Q: What does rigid-ion Morse (force field) give for SnGeSi2O8 (P3) ((0001)-plane biaxial strain: +0.8%)?
A: The volume is 20.2 Å³ per atom.

Q: What does DFT (PBEsol) give for Ta2Nb5C7 (C2/m) (C2/m chemical order, 38% hetero-pairs)?
A: The formation energy is -0.65 eV per atom.

Task: estimate the WC result for Zr2GeSi3 (C2/m).
Answer: density of states within about 0.4 eV of the Fermi level 0.266 states/eV per atom

Q: What does DFT (PBEsol) give for CoNi3SiPb3 (Pm)?
A: The volume is 16.7 Å³ per atom.

Task: estimate the AM05 result for KBaI2Br (P4/mmm).
Answer: bulk modulus 14 GPa

Q: What does DFT (PBEsol) give for YGe2TaO6 (P4/mmm)?
A: The volume is 13.9 Å³ per atom.

Task: estimate the DFT (PBEsol) result for LaMg2Ge2 (P-3m1).
Answer: volume 24.5 Å³ per atom

Task: estimate the mBJ result for Sc2GaAlN4 (R3m).
Answer: hole mass (harmonic mean over directions) 0.840 m_e

Task: estimate the DFT (PBE) result for Hf2Ti2C3N (R-3m) (+1.5% uniaxial strain along [0001]).
Answer: lattice constant a 3.169 Å, lattice constant c 31.25 Å, density 9.215 g/cm³, mean distance to the nearest neighbour 2.228 Å, shortest distance from Hf to its first shell of neighbours 2.230 Å and longest distance from Hf to its first shell of neighbours 2.314 Å

Q: What does DFT (PBE) give for BC2N (P2221) (at 2 GPa)?
A: The static dielectric constant is 6.7.

Q: What does DFT-LDA give for CoAl (R-3m) (remark: doubtful)?
A: The energy relative to the Cm structure is 152.6 meV/atom.

Q: What does HSE03 give for ordered Cd0.5Zn0.5O (P-4m2)?
A: The computed smallest direct gap is 1.252 eV.

Q: What does RPBE give for Fe7Co4Pt3 (P4/mmm) (remark: doubtful: it includes the strain energy of another functional's geometry)?
A: The formation energy is -0.14 eV per atom.

Q: What does r2SCAN meta-GGA give for BaCuP (P6_3/mmc)?
A: The density of states within about 0.2 eV of the Fermi level is 0.165 states/eV per atom.

Task: estimate the DFT (PBE) result for TaWC2 (P3m1).
Answer: volume 13.5 Å³ per atom

Task: estimate the DFT (PBEsol) result for SnO2 (P6_222) (remark: doubtful).
Answer: hole mass (harmonic mean over directions) 6.417 m_e

Q: What does DFT (PBEsol) give for PbNi3S4 (Pmmm) (remark: without LO-TO splitting)?
A: The highest zone-center phonon is 423 cm⁻¹.

Task: estimate the DFT (PBE) result for rhodochrosite (MnCO3).
Answer: volume 10.5 Å³ per atom
Measurements on it find a volume of 10.29 Å³/atom (295 K, diffraction).

Q: What does HSE06@PBE give for MgS (P3m1) ((0001)-plane biaxial strain: -1%)?
A: The computed smallest direct gap is 4.399 eV.

Q: What does PBEsol+U give for La2TiCoO6 (Fm-3m) (pressurized to 8 GPa)?
A: The density of states within about 0.2 eV of the Fermi level is 0.442 states/eV per atom, the spin polarisation near the Fermi level is -100 % and the largest spin moment on one atom is 2.695 μB.
As measured, La2TiCoO6 (P21/c) at ambient pressure has an ordered moment of 2.88 μB (for Co, 1.5 K, neutron powder diffraction).

Q: What does DFT-LDA give for ordered MoS0.5Se1.5 (P-3m1) ((0001)-plane biaxial strain: -1.5%)?
A: The electron effective mass is 0.51 electron masses.

Task: estimate the r2SCAN meta-GGA result for rock-salt SnSe (Fm-3m) ((001)-plane biaxial strain: +0.8%).
Answer: volume 27.6 Å³ per atom
In the lab, unstrained SnSe (Fm-3m) shows a volume of 27.27 Å³/atom (diffraction).

Q: What does PET-OMAD-S (machine-learned potential) give for HfTa2CN2 (P3m1)?
A: The shear modulus (Hill average) is 138.3 GPa, the Young's modulus (Hill average) is 355.5 GPa, the elastic constant C11 is 459.4 GPa, the elastic constant C12 is 151.9 GPa, the elastic constant C13 is 218.4 GPa and the elastic constant C33 is 386.1 GPa.

Task: estimate the PET-OMat-S (machine-learned potential) result for In4Ga3P7 (R3m).
Answer: shear modulus (Hill average) 35.93 GPa, Young's modulus (Hill average) 90.84 GPa, elastic constant C11 116.2 GPa, elastic constant C12 39.51 GPa, elastic constant C13 33.34 GPa and elastic constant C33 133.7 GPa

Q: What does DFT-LDA give for AgCu2In (F-43m) (pressurized to 8 GPa)?
A: The density of states within about 0.2 eV of the Fermi level is 0.259 states/eV per atom and the mean Fermi velocity is 13.06 10⁵ m/s.

Task: estimate the DFT (PBE) result for PtAgCu3 (R3m) ((11-20) in-plane biaxial strain of +3.6%, no out-of-plane cell relaxation).
Answer: mean distance to the nearest neighbour 2.676 Å, shortest distance from Pt to its first shell of neighbours 2.721 Å and longest distance from Pt to its first shell of neighbours 2.808 Å

Task: estimate the DFT (PBEsol) result for B3P2As (I-4m2) (uniaxial strain ε = +1% along [100]) (remark: without LO-TO splitting).
Answer: highest zone-center phonon 777 cm⁻¹

Task: estimate the HSE06@PBE result for a sheet of PbBi2Se4 (+2% uniaxial strain in its plane, at right angles to a shortest lattice vector).
Answer: electron affinity 5.00 eV

Task: estimate the DFT (PBEsol) result for CuAu-ordered Ga0.5Al0.5N.
Answer: computed smallest direct gap 2.800 eV

Task: estimate the PBE0@PBE result for a sheet of BiSbTe3.
Answer: computed band gap 1.70 eV

Q: What does PET-OMAD-S (machine-learned potential) give for PdAg2 (Immm) (pressurized to 3 GPa)?
A: The volume is 15.5 Å³ per atom.

Q: What does MACE-MPA-0+D3(BJ) (machine-learned potential) give for ZnAl2HfO6 (P-3m1) (remark: without LO-TO splitting)?
A: The highest zone-center phonon is 832 cm⁻¹.